face-centered cubic elemental cadmium
functional: PET-OMat-S (machine-learned potential)
V/N: 23 Å³ per atom
experiment: Cd (P63/mmc): volume = 21.59 Å³/atom (diffraction)

ordered GaP0.5Sb0.5(11-20) (space group R-3m), 3.7 Å slab
functional: RPBE+D3
D(E) averaged from about 0.2 eV below to about 0.2 eV above EF: 0.415 states/eV per atom

BaFe2P2O8(100) (space group P-1), 4.0 Å slab
functional: vdW-DF-C09
valence band maximum below the vacuum level: 4.8 eV

WGeSi (space group Cmcm), (110) surface, 12.1 Å film
functional: PBEsol
remark: doubtful: it includes the strain energy of another functional's geometry
specific surface energy: 2.2 J/m^2

ordered Cd0.5Hg0.5S (space group Pmn21)
functional: PBE
V/N: 27 Å³ per atom

PbSnO2 (space group P21/m), sheet, 2 layers
functional: rev-vdW-DF2
CBM depth below vacuum: 3.0 eV

Mg2PtAg (space group P4/mmm), neutral Pt-site vacancy (V(Pt)), 32-site supercell, all Δμ = 0 relative to the elemental phases
functional: PBEsol
defect formation energy: 1.8 eV

TiNiSi4 (space group R-3m)
functional: PBEsol
lattice parameter along the a axis: 3.642 Å
c lattice constant: 22.63 Å
calculated density: 4.195 g/cm3
nearest-neighbor distance averaged over all atoms: 2.352 Å
closest atom–atom distance: 2.283 Å

ordered Ga0.4Al0.6 (space group C2/m), Sn replacing Ga (Sn(Ga)), site fraction 1/16
functional: PBE+D3
remark: doubtful: it includes the strain energy of another functional's geometry
substitution energy: 0.5 eV

orthorhombic germanium(II) selenide, freestanding sheet, 2 layers thick
functional: rev-vdW-DF2
nearest-neighbor distance averaged over all atoms: 2.553 Å
thickness d from the bottommost to the topmost atom: 8.121 Å
mean interlayer spacing ⟨d⟩: 5.548 Å

cubic antiperovskite Cu3PdN
functional: WC
calculated band gap: 0.0 eV

Si2CGe (space group P3m1)
functional: PBE+D3
D(E) averaged from about 0.4 eV below to about 0.4 eV above EF: 0.129 states/eV per atom